Crystal, Space group, Case, Method, Remark, Result, expt.
HfMo2N3, C2/m, -, PET-MAD-S 1.6 (machine-learned potential), -, volume 10.7 Å³ per atom, -
O9Re2W, P4/mmm, -, DFT (PBEsol), -, density of states within about 0.4 eV of the Fermi level 0.157 states/eV per atom, -
delta-Ga3Ni5, -, under uniaxial strain of -1% in the [001] direction, PET-OMAD-S (machine-learned potential), -, volume 11.4 Å³ per atom, unstrained Ga3Ni5 (Cmmm): volume = 11.92 Å³/atom (diffraction)
CuH12N2O6Sn, P-1, -1.5% (100) biaxial strain, r2SCAN+D3(BJ), -, "hole mass (harmonic mean over directions) 2.467 m_e; largest spin moment on one atom 0.647 μB; energy relative to the unstrained cell 1.560 meV/atom; mean in-plane stress, positive in tension -1.700 GPa", -
Ti6SeS5, P-6m2, -, PET-OMat-S (machine-learned potential), -, shear modulus (Hill average) 96.88 GPa; Young's modulus (Hill average) 234.0 GPa; elastic constant C11 206.9 GPa; elastic constant C12 59.10 GPa; elastic constant C13 104.9 GPa; elastic constant C33 286.9 GPa, -
Bi3Te2Se, P3m1, -, PBE+D3(BJ), -, lattice constant a 4.361 Å; lattice constant c 23.34 Å; density 8.306 g/cm³; mean distance to the nearest neighbour 3.037 Å; shortest distance from Se to its first shell of neighbours 2.911 Å; longest distance from Se to its first shell of neighbours 2.928 Å, -
beta-silicon nitride, -, -, DFT-LDA, -, energy of formation -1.49 eV per atom, "formation enthalpy = -828 kJ/mol (powder, 298.15 K, fluorine combustion calorimetry)"
AlMo, Cmmm, -, DFT (PBEsol), -, density 6.837 g/cm³; mean distance to the nearest neighbour 2.679 Å; lattice constant a 3.279 Å; lattice constant b 4.299 Å; lattice constant c 4.237 Å; mean distance from the Al site to its 14 nearest neighbours 2.868 Å, -
ordered Mg0.5Zn0.5O, Pmc21, under uniaxial strain of +1.6% in the [100] direction, GW (G₀W₀@PBEsol), -, theoretical band gap 3.78 eV, "Mg0.5Zn0.5O (alloy, P63mc): band gap = 4.5 eV (film)"
Co3O12Rh4Sr, Im-3, -, PBE+U, -, lattice constant a 7.491 Å, -
GeSi7C8, R3m, -, SevenNet-0 (machine-learned potential), -, volume 10.7 Å³ per atom, -
GeScSbTe4, I-4m2, -, DFT-LDA, -, volume 29.3 Å³ per atom, -
W3MoSe4Te4, Pmm2, +1% uniaxial strain along [001], DFT (r2SCAN), -, theoretical band gap 0.80 eV, -
Ni2O6ScV, P21/m, -, PBE+U, -, volume 10.4 Å³ per atom, -
Ga2InP3, Imm2, -, MS2, -, theoretical smallest direct gap 1.825 eV, -
K2BrI, P4/mmm, -, BLYP, -, elastic constant C13 4.88 GPa; elastic constant C33 25.91 GPa; elastic constant C44 4.41 GPa, -
beta-lead(IV) oxide, -, under uniaxial strain of +1.6% in the [110] direction, SCAN, -, "energy relative to the unstrained cell 2.328 meV/atom; uniaxial stress, positive in tension 3.466 GPa", -
AsSbSe2Te, R3m, -, hybrid DFT (HSE06), -, theoretical smallest direct gap 0.549 eV, -
ordered W0.5Mo0.5Se2, P-6m2, +1.2% (0001) biaxial strain, vdW-DF-cx, -, theoretical smallest direct gap 1.221 eV, "unstrained W0.5Mo0.5Se2 (alloy, P63/mmc): smallest direct gap = 1.6 eV (80 K, reflectance)"
vanadyl molybdate, I4mm, -, vdW-DF-C09, -, energy of formation -2.15 eV per atom, -
ordered In0.5Al0.5Sb, P-4m2, -1.5% (001) biaxial strain, MACE-MPA-0 (machine-learned potential), without LO-TO splitting, top optical phonon 287 cm⁻¹, -
Ba2NiB6O12, R-3, -, DFT (PBEsol), -, density 4.183 g/cm³; mean distance to the nearest neighbour 1.518 Å; lattice constant a 7.032 Å; lattice constant c 16.41 Å; mean distance from the Ni site to its 6 nearest neighbours 2.092 Å, -
CuOTeV, P4/nmm, +0.5% (001) biaxial strain, DFT (PBEsol), -, "density of states within about 0.2 eV of the Fermi level 0.538 states/eV per atom; spin polarisation near the Fermi level 75.21 %; largest spin moment on one atom 2.009 μB; energy relative to the unstrained cell 0.446 meV/atom; mean in-plane stress, positive in tension 0.934 GPa", -
LaNbO3, Pm-3m, -, SevenNet-l3i5 (machine-learned potential), -, elastic constant C11 359.2 GPa; elastic constant C12 107.1 GPa; elastic constant C44 -6.34 GPa, -